Within HSE06+D3(BJ), Zr<sub>2</sub>SnS<sub>2</sub>Se<sub>4</sub> [P3m1] is found to have a volume of 23.1 Å³ per atom. W<sub>2</sub>IrRh intermetallic [Pmm2] was studied in mBEEF, where its volume equals 14.3 Å³ per atom. Within optB88-vdW, PdAuSn intermetallic [I4mm] is found to have a volume of 19.4 Å³ per atom. Al4SiC4 [P63mc] (+3% uniaxial strain along [1-100]) was studied in AM05, where its volume equals 11.4 Å³ per atom. In the lab, unstrained Al4SiC4 (P63mc) shows a volume of 11.20 Å³/atom (298 K, diffraction).